First-principles data

formula, space group, system, functional, remark, result, measured
BaAg2SnS4, I222, "(010)-oriented surface, film 10.7 angstroms in thickness", LDA, -, calculated direct band gap 1.137 eV, -
Hf5N5O2, C2/m, "neutral Hf-site vacancy (next to 5 N and 1 O), 36-atom simulation cell", PBE, -, density of states within about 0.4 eV of the Fermi energy 0.094 states/eV per atom, -
ZnCd3Te2Se2, Fmm2, -, PBE, -, Voigt–Reuss–Hill shear modulus 16.09 GPa; Young's modulus E in the Hill approximation 42.79 GPa; maximum phonon frequency at Γ (simulation cell) 177.3 cm^-1; Cd2TeSe–Zn2TeSe mixing energy (P-4m2 endmembers as reference) 3.965 meV/atom; Poisson's ratio νH in the Hill approximation 0.330; longitudinal wave velocity of the polycrystalline aggregate 3.416 km s⁻¹, -
InGaS3, R3c, "(11-20)-oriented surface, film 12.7 angstroms in thickness", PBEsol+D3(BJ), -, ionization potential (IP) 6.42 eV, -
Fe4B3, C2/c, "(001)-oriented surface, film 3.7 angstroms in thickness", r²SCAN, -, magnetic moment 1.28 μB per atom, -
PdSe2, Pa-3, "(010)-oriented surface, film 6.4 angstroms in thickness", PBEsol, -, E_vac − EF 5.03 eV, "PdSe2 (puckered pentagonal layered, Pbca): work function 4.88 eV (film, 20 layers, Kelvin probe force microscopy)"
4H-SiC, P63mc, "(10-10) surface, 10.7 Å film, hydrogen-capped", MS2, -, electron affinity 2.37 eV, -
rock-salt ZrC, -, "substitutional Hf on the Zr site, 1/16 substitution", PBE, -, ΔE_sub -0.07 eV, -
γ-CuTi-type ZrAg, -, "substitutional In on the Ag site, 1/16 substitution", r2SCAN+SOC, doubtful: it includes the strain energy of another functional's geometry, ΔE_sub -0.08 eV, -
ScInN2, C2/m, -, PBEsol, -, a-axis lattice constant 10.68 Å; lattice parameter b 3.231 Å; lattice parameter c 9.109 Å; D_calc 6.593 g cm⁻³; average nearest-neighbor distance ⟨dNN⟩ 2.239 Å; angle β between the conventional lattice vectors a and c 115.5 degrees, -
C49-TiSi2, -, -, r²SCAN, -, density of states within about 0.2 eV of the Fermi energy 0.236 states/eV per atom, -
KNaBaSnO4, P-1, -, MACE-MPA-0 (machine-learned potential), -, E_form -1.89 eV atom⁻¹, -
rhombohedral LaGaO3, -, -, PBE+D3, -, E_form -2.69 eV atom⁻¹, -
HgZnSe2, P3m1, "(11-20)-oriented surface, film 4.1 angstroms in thickness", PBEsol, -, average nearest-neighbor distance ⟨dNN⟩ 2.421 Å; z_max − z_min of the slab's atomic positions 2.718 Å; shortest interatomic contact 2.370 Å, -
IrNi2Au, Pmmm, "(110) surface, 4.3 Å film", PBE, -, average nearest-neighbor distance ⟨dNN⟩ 2.547 Å; z_max − z_min of the slab's atomic positions 2.466 Å; shortest interatomic contact 2.501 Å, -
Cd2I3Cl, R-3m, "2D sheet, 2L", PBE+D3(BJ), -, electron affinity 4.20 eV, -
Al, Fm-3m, "(001)-oriented surface, film 6.0 angstroms in thickness", WC, doubtful: it includes the strain energy of another functional's geometry, surface energy σ 1.05 J m⁻², Al (Fm-3m): mean surface energy 0.98 J/m² (crystal-vapor)
corundum-type In2O3, R-3c, "(0001)-oriented surface, film 4.8 angstroms in thickness", MACE-MPA-0 (machine-learned potential), -, surface energy σ 1.15 J m⁻², -
Li2TaNbO6, R-3, -, PBE, -, hole effective mass mh* harmonically averaged over directions 1.852 mₑ, -
Li3As, P6/mmm, "(11-20)-oriented surface, film 11.3 angstroms in thickness", HSE06@PBE, -, ionization potential (IP) 4.42 eV, -
monoclinic AlNbO4, C2/m, "(001)-oriented surface, film 6.2 angstroms in thickness", PBE, -, ionization potential (IP) 6.80 eV, -
ZrTiO4, Pmn21, "(100) surface, 3.9 Å film", PBE+U, -, ionization potential (IP) 7.28 eV, -
CoNi, R-3m, "(10-10)-oriented surface, film 4.9 angstroms in thickness", PBEsol, -, magnetic moment 1.27 μB per atom, -
beta-Si3N4, P63/m, "(0001) surface, 5.9 Å film", r²SCAN, -, average nearest-neighbor distance ⟨dNN⟩ 1.655 Å; z_max − z_min of the slab's atomic positions 4.801 Å; shortest interatomic contact 1.602 Å, -
Mg3ZnO4, Pmmm, "neutral O-site vacancy (site 2 of 3), 32-atom host supercell, chemical potentials taken from the elemental phases", PBE+D3, doubtful: it includes the strain energy of another functional's geometry, E_form 5.76 eV, -
trigonal Te, P3121, "(10-11) surface, 9.6 Å film", PBEsol, -, calculated band gap 0.00 eV, bulk Te (P3121): band gap 0.34 eV (300 K)
AuCu2AsSe2S2, Cmm2, -, PET-OMat-S (machine-learned potential), -, E_form -0.07 eV atom⁻¹, -
Pt2Mo-type VNi2, -, "(010)-oriented surface, film 8.9 angstroms in thickness", PBE, -, density of states within about 0.2 eV of the Fermi energy 1.331 states/eV per atom, -
AlP, R-3m, "(0001)-oriented surface, film 13.2 angstroms in thickness", PBE, -, surface energy σ 1.43 J m⁻², -
α-cristobalite SiO2, P43212, "substitutional Sn on the Si site, 1/8 substitution", HSE06@PBE, -, calculated maximum gap around the Fermi energy 5.980 eV; calculated ε(lowest unoccupied) − ε(highest occupied) 5.980 eV, undoped SiO2 (phase not stated): band gap 9.0 eV (300 K)
NbVO5, Cc, "substitutional Cl on the O site (site 5 of 5), 1/20 substitution", PBE, doubtful: it includes the strain energy of another functional's geometry, ΔE_sub 1.76 eV, -
TiSiO4, P2, "neutral O-site vacancy (site 6 of 6), 36-atom host supercell, chemical potentials taken from the elemental phases", PBE, -, E_form 5.38 eV, -